hexagonal close-packed Al by EAM (force field) → V/N 17.0 Å³/atom [observed: Al (Fm-3m): volume 16.41 Å³/atom (diffraction)]
L12 ScAl3 (Pm-3m, no. 221) by DFT-PBE → V/N 17.3 Å³/atom
NbRu2Al (Fm-3m), at 3 GPa by DFT-PBEsol → V/N 14.2 Å³/atom [observed: NbRu2Al (Fm-3m) at ambient pressure: volume 14.43 Å³/atom (diffraction)]
Li (Fm-3m, no. 225) by SevenNet-0 (machine-learned potential) → V/N 20.2 Å³/atom [observed: volume 21.35 Å³/atom (diffraction)]